| crystal | symmetry | case | experiment | method | remark | result |
|---|---|---|---|---|---|---|
| NiPdMn2Sb2 | P-62m | - | - | PET-OMat-S (machine-learned potential) | - | minimum optical phonon frequency ω_min at the Γ point (imaginary modes negative) -27.06 1/cm |
| orthorhombic zinc germanium nitride | - | +1.5% biaxial strain parallel to (001) | unstrained ZnGeN2 (Pna21): volume = 11.40 Å³/atom (diffraction) | PBEsol | - | V/N 12 Å3/atom |
| SrSc2ZrO6 | R32 | - | - | rigid-ion Morse (force field) | - | V/N 13 Å3/atom |
| ordered Sn0.5Ge2.5C | P3m1 | - | - | rev-vdW-DF2 | - | a-axis length 3.286 Å; cell parameter along the c axis 15.04 Å; ρ 5.972 g/cm3; mean nearest-neighbor separation 2.239 Å |
| BiScAl2O6 | R3 | on the lattice of BiFeAl2O6 | - | HSE06 | - | computed minimum direct energy gap 4.288 eV |
| lonsdaleite silicon | - | +4.5% biaxial strain parallel to (0001) | - | PBEsol | - | minimum optical phonon frequency ω_min at the Γ point (imaginary modes negative) 91.30 1/cm |
| ordered InSb0.25As0.75 | P-43m | (001) plane strained biaxially by +3%, remaining dimensions unchanged | - | GFN1-xTB (tight binding) | without LO-TO splitting | top zone-centre optical mode 197 1/cm |
| ordered HfSn0.5Si0.5O4 | P-1 | (010) plane strained biaxially by +1%, remaining dimensions unchanged | - | PBE | doubtful: it includes the strain energy of another functional's geometry | strain energy per atom -8.340 meV atom⁻¹ |
| bismuth telluride | - | nanosheet | - | PBEsol | - | conduction band minimum below the vacuum level 4.4 eV |
| Ga3AlAs4 | I-42m | +1% uniaxial strain along [100] | - | MACE-MPA-0 (machine-learned potential) | - | V/N 24 Å3/atom |
| GeSSe | P3m1 | - | - | PET-MAD-S 1.6+D3(BJ) (machine-learned potential) | - | minimum optical phonon frequency ω_min at the Γ point (imaginary modes negative) 138.1 1/cm |
| CuPdCoFe | Pmmm | +3% biaxial strain parallel to (001) | - | LAK | - | magnetic moment 1.4 μ_B/atom |
| M'-LuTaO4 | P2/c | - | volume = 11.92 Å³/atom (diffraction) | MACE-MPA-0 (machine-learned potential) | doubtful: it relaxed to a cell whose proportions differ from the given one's by over 8% | V/N 13 Å3/atom |
| ordered HgS0.25Se0.25Te0.5 | Pm | - | - | r2SCAN+rVV10 | doubtful: it includes the strain energy of another functional's geometry | enthalpy of formation -0.2 eV/atom |
| ordered Hf0.5Zr0.5O2 | Cmmm | uniaxial strain ∥ [001]: +1% | - | PBE | - | a-axis length 6.873 Å; length of lattice vector b 6.889 Å; cell parameter along the c axis 3.277 Å; ρ 7.142 g/cm3; mean nearest-neighbor separation 2.102 Å; shortest Zr nearest-neighbour distance 2.118 Å |
| CdZn3S2Te2 | Cmm2 | +1.5% uniaxial strain along [001] | - | r²SCAN | - | a-axis length 8.230 Å; length of lattice vector b 8.331 Å; cell parameter along the c axis 5.920 Å; ρ 5.137 g/cm3; mean nearest-neighbor separation 2.473 Å; shortest S nearest-neighbour distance 2.389 Å |
| OsVSr4O8 | Cmmm | - | - | PBE+U | - | enthalpy of formation -2.7 eV/atom |
| Cu3Ni2 | C2/m | (001) plane strained biaxially by +2.4%, remaining dimensions unchanged | - | PBE | - | average in-plane stress (tensile positive) 7.691 GPa |
| Ba2ZrPbO6 | P4/mmm | - | - | PBEsol | - | a-axis length 4.232 Å; cell parameter along the c axis 8.420 Å; ρ 7.368 g/cm3; mean nearest-neighbor separation 2.270 Å; shortest Zr nearest-neighbour distance 2.056 Å; first-shell Zr bond distance (max.) 2.116 Å |
| ordered Mg0.5Zn0.5O | Fd-3m | - | - | PBE | doubtful: it includes the strain energy of another functional's geometry | enthalpy of formation -2.0 eV/atom |
| ordered Na0.5Li0.5VO3 | C2/c | +2% biaxial strain parallel to (001) | - | PBE | - | computed band gap 3.1 eV |
| TiGeO4 | P-42_1m | - | - | r²SCAN | - | hole eff. mass (directional harmonic avg.) 1.638 m_e |
| titanium nitride | - | +1% [110] uniaxial strain, lateral dimensions fixed | - | PBEsol | - | minimum optical phonon frequency ω_min at the Γ point (imaginary modes negative) 518.3 1/cm |
| B2PN | - | nanosheet | - | MACE-MPA-0 (machine-learned potential) | doubtful: it relaxed to a cell whose proportions differ from the given one's by over 8% | minimum optical phonon frequency ω_min at the Γ point (imaginary modes negative) 60.58 1/cm |